First-principles data

| crystal | symmetry | system | method | computed bandgap energy [eV] | experimental value |
|---|---|---|---|---|---|
| ordered BaMnNiSb1.5As0.5 | C2, monoclinic | - | hybrid DFT (HSE06) | 0.00 | - |
| NaBiHf2O6 | Imm2, orthorhombic | +2% uniaxial strain along [001] | GW (G0W0 from r2SCAN) | 4.49 | - |
| Ca2VO3 | Immm, orthorhombic | +1.6% uniaxial strain along [010] | hybrid DFT (HSE06) | 3.55 | - |
| NbNiGe | P6_3mc, hexagonal | - | hybrid DFT (HSE06) | 0.00 | - |
| Al2B3P4N | R3m | - | optB88-vdW | 0.00 | - |
| ordered Cs1.5Rb0.5LiP | Pm, monoclinic | +1.5% uniaxial strain along [100] | r2SCAN+D3(BJ)-ATM | 1.39 | - |
| Mg3SrO4 | Cmmm, orthorhombic | - | hybrid DFT (HSE06) | 4.87 | - |
| Pd4Ag3 | I4/mmm | - | hybrid DFT (HSE06) | 0.00 | - |
| lead oxalate | C2/c, monoclinic | - | M11 | 9.68 | - |
| ZnY2ScN | P4/mmm, tetragonal | - | HSE12s | 0.00 | - |
| silver indium telluride | I-42d, tetragonal | -1.6% biaxial strain in the (100) plane | GW (G0W0 from HSE06) | 1.10 | unstrained AgInTe2 (I-42d): band gap = 0.95 eV (photoconductivity) |
| GeB | Iba2, orthorhombic | - | DFT-LDA | 0.00 | - |
| Ga6PAs5 | P3m1, trigonal | - | r2SCAN+D3(BJ)-ATM | 1.08 | - |
| Zr5Mo | C2/m, monoclinic | -1.2% biaxial strain in the (001) plane | SG4 | 0.00 | - |
| ordered Cd0.25Zn0.75Se0.5Te0.5 | Pm, monoclinic | - | DD-r2SCANH | 1.81 | - |
| ordered Hg0.25Zn0.75Se0.25Te0.75 | R3m, rhombohedral | - | DFT-LDA | 0.00 | - |
| BaMgSbF | P4/nmm, tetragonal | - | hybrid DFT (HSE06) | 1.77 | - |
| ordered ZnS0.5Se0.5 | I-42d, tetragonal | - | hybrid DFT (HSE06) | 2.75 | - |
| Ta3TiV2C6 | P4mm | - | hybrid DFT (HSE06) | 0.00 | - |
| La4Lu3ScO12 | P-1, triclinic | - | hybrid DFT (HSE06) | 6.14 | - |
| Al3B2P3As2 | R3m, rhombohedral | -1.5% biaxial strain in the (0001) plane | HSEsol | 0.65 | - |
| bismuth metasilicate | Cmc2_1, orthorhombic | -1% biaxial strain in the (100) plane | hybrid DFT (HSE06) | 4.15 | - |
| Cu2ZrP2 | P-3m1, trigonal | +1.5% uniaxial strain along [0001] | hybrid DFT (HSE06) | 0.00 | - |
| ZrNbSn | I4/mmm | +2% biaxial strain in the (110) plane | DFT (r2SCAN) | 0.00 | - |